Computed values

1. BiSAt in P2$_1$/m, No. 11, +3% uniaxial strain along [100]: BEEF-vdW cell volume per atom 41.4 A^3/atom
2. LiK$_2$CsCl$_4$ in Cmmm, No. 65: MACE-MPA-0 (machine-learned potential) largest normal-mode wavenumber at the simulation cell's Brillouin-zone center 198.4 1/cm
3. Ga$_5$As$_4$Sb in Imm2, No. 44: GFN1-xTB (tight binding) (remark: without LO-TO splitting) ω$_{max}$(Γ) 230 1/cm
4. ZnS in P3m1, No. 156, +2.4% biaxial strain in the (0001) plane: r2SCAN+D3(BJ) average ε$_∞$ 5.412, directionally averaged long-wavelength refractive index 2.326, extraordinary minus ordinary refractive index -0.023 [experiment: unstrained ZnS (phase not stated): electronic permittivity 5.14 (298 K), refractive index 2.3 (visible spectrum); unstrained ZnS (wurtzite, P63mc): size of the birefringence 0.02]
5. In$_3$AgLa$_2$ in P3m1, No. 156, at 4.5 GPa: HISS calculated band gap E$_g$ 0.00 eV
6. LuY$_2$F$_3$Br$_6$ in C2/m, No. 12: LDA (remark: doubtful: it includes the strain energy of another functional's geometry) formation energy from the elements -2.87 eV per atom
7. 4H-SiC in P6$_3$mc, No. 186: GFN1-xTB (tight binding) cell volume per atom 11.3 A^3/atom [experiment: SiC (24-layer polytype, R3m): volume 10.37 Å³/atom (diffraction)]
8. Rh$_2$Cr in P6$_3$/mmc, No. 194: PBEsol+SOC density of electronic states g(E) within roughly 0.2 eV on either side of the Fermi level 0.802 states/eV per atom
9. Pd$_2$YGe$_2$ in I4/mmm, No. 139, -0.5% uniaxial strain along [100]: PBEsol lowest optical phonon frequency at Γ (imaginary shown as negative) 82.95 1/cm
10. ZrTiNbAu in P4mm: r2SCAN+SOC density of electronic states g(E) within roughly 0.2 eV on either side of the Fermi level 1.002 states/eV per atom
11. TiBaS$_3$ in R$\bar{3}$c, No. 167: HSE06 calculated band gap E$_g$ 0.71 eV [experiment: TiBaS3 (quasi-1D hexagonal, P63cm): band gap 0.35 eV (polarised infrared transmission)]
12. HfSi in Cmcm: r2SCAN cell volume per atom 16.8 A^3/atom [experiment: HfSi (Pnma): volume 16.97 Å³/atom (diffraction)]
13. RbScGeCl6 in P312, -0.75% biaxial strain in the (10-10) plane: HSE06 calculated minimum direct band gap 4.449 eV, E$_{strained}$ − E$_{unstrained}$ 0.165 meV per atom, average of the two in-plane principal stresses (tension taken as positive) -0.111 GPa
14. AgK$_2$RbO$_2$ in I4/mmm, No. 139: HSE12s cell volume per atom 23.2 A^3/atom
15. AuCaSi in P$\bar{6}$m2, No. 187: rSCAN cell volume per atom 21.4 A^3/atom
16. SnTiCu in P6$_3$mc, No. 186: PBEsol (remark: without LO-TO splitting) ω$_{max}$(Γ) 239 1/cm